First-principles data

With PBE+D3, we obtain for indium phosphide [R3̄m] an isotropic shear modulus μ (Hill approximation) of 30.61 GPa, a polycrystalline Young's modulus (Hill) of 77.74 GPa, an elastic modulus C11 of 98.70 GPa, an elastic modulus C12 of 34.59 GPa and an elastic modulus C13 of 25.99 GPa. When InP (F-43m) is measured, the Young's modulus is 86 GPa. When InP (zincblende, F-43m) is measured, the shear modulus is 36.5 GPa (isotropic polycrystal average).
Calculations on SrNbO3 [Imma] (on the lattice of SrZrO3) with PBE yield an average nearest-neighbour interatomic distance of 2.225 Å and a mean Nb-site bond distance (CN = 6) of 2.072 Å.
With PBEsol, we obtain for a 2D sheet of WAsBr (under an in-plane biaxial strain of -1%) an average nearest-neighbour interatomic distance of 2.581 Å, a thickness d from the bottommost to the topmost atom of 3.963 Å, a d_min(W–first shell) of 2.564 Å and a maximum first-shell bond length around tungsten of 3.066 Å.
Calculations on HfPt₂Se₆ [P3̄m1] with vdW-DF yield an electronic DOS in a window of about ±0.2 eV centered on the Fermi energy of 0.113 states/eV per atom.
Calculations on scheelite-type hafnium germanate (+2.25% shear, axes [100] and [001]) with optB88-vdW (remark: doubtful) yield a m_e* of 0.75 m_0.
Calculations on Ba₂BiNbO₆ [P4/mmm] (P = 4.5 GPa) with PBE yield a unit-cell parameter a of 4.280 Å, a cell length c of 8.539 Å, a density ρ of 7.138 g/cm³, an average nearest-neighbour interatomic distance of 2.248 Å, a d_min(Nb–first shell) of 1.919 Å and a maximum first-shell bond length around niobium of 2.140 Å.
With LDA, we obtain for wurtzite cadmium selenide (+1.5% shear, axes [112̄0] and [11̄00]) a min. optical phonon freq. at Γ (imag. as negative) of 33.08 cm-1.
Calculations on KBiHf₂O₆ [Pmm2] (P = 5 GPa) with r²SCAN yield a theoretical band gap E_g of 4.0 eV.
With r²SCAN, we obtain for AuCoSn₂ [P3m1] a mean atomic volume of 19 Å³ per atom.
Calculations on TaWN₂ [Imm2] with LAK yield an electronic DOS in a window of about ±0.2 eV centered on the Fermi energy of 0.342 states/eV per atom and a mean carrier speed at the Fermi energy of 5.381 10⁵ m/s.
With HSE06@PBE, we obtain for HfSn₃S₈ [P2/m] (biaxially strained by +1% in the (001) plane, cell otherwise fixed) a theoretical band gap E_g of 0.9 eV.
With PBE, we obtain for TaC [P63mc] an electronic DOS in a window of about ±0.4 eV centered on the Fermi energy of 0.421 states/eV per atom.
Calculations on tetra-auricupride (AuCu) (under biaxial strain of -0.5% in the (001) plane) with EAM (force field) yield a mean atomic volume of 14 Å³ per atom. In experiments on unstrained AuCu (P4/mmm), the volume is 14.39 Å³/atom (diffraction).
With GW (G₀W₀@PBE), we obtain for Cu₂InGaO₄ [P3̄m1] a theoretical band gap E_g of 1.4 eV.
Calculations on BaFe₂Ge₂O₈ [P3̄c1] with PBE+U yield a unit-cell parameter a of 5.587 Å and a cell length c of 16.54 Å.
With PBEsol, we obtain for Cs₂ClBr [P4/mmm] (under biaxial strain of +3.6% in the (001) plane) an out-of-plane strain normal to (001) of -1.484 %.
Calculations on RbLiSr₂Cl₆ [P4/mmm] (P = 3 GPa) with RPBE yield a mean atomic volume of 34 Å³ per atom.
Calculations on TiSn₃S₄Se₄ [Cm] (+1.5% uniaxial deformation along [100]) with HSE06 yield a theoretical band gap E_g of 0.8 eV.
With PBEsol, we obtain for Cr₃ReSi₄ [R3] a mean atomic volume of 12 Å³ per atom.
Calculations on CaAl₂SnO₆ [R32] with PBEsol (remark: doubtful) yield a hole conductivity effective mass (directional harmonic mean) of 1.918 m_0.
Calculations on SrZnOTe [Cmcm] with MACE-MPA-0 (machine-learned potential) yield a min. optical phonon freq. at Γ (imag. as negative) of -250.3 cm-1.
Calculations on NdLa [R-3m] (+0.75% biaxial strain in the (0001) plane) with PBE yield a mean atomic volume of 36 Å³ per atom.
Calculations on tetragonal BaTiO3 [P4mm] with PBEsol (remark: without LO-TO splitting) yield a top zone-centre optical mode of 514 cm-1. Experimentally, it has a highest zone-centre phonon of 515 cm⁻¹ (single crystal, Raman).
With PET-MAD-S 1.6 (machine-learned potential), we obtain for MgReN2 [P63/mmc] an enthalpy of formation of -0.5 eV atom⁻¹.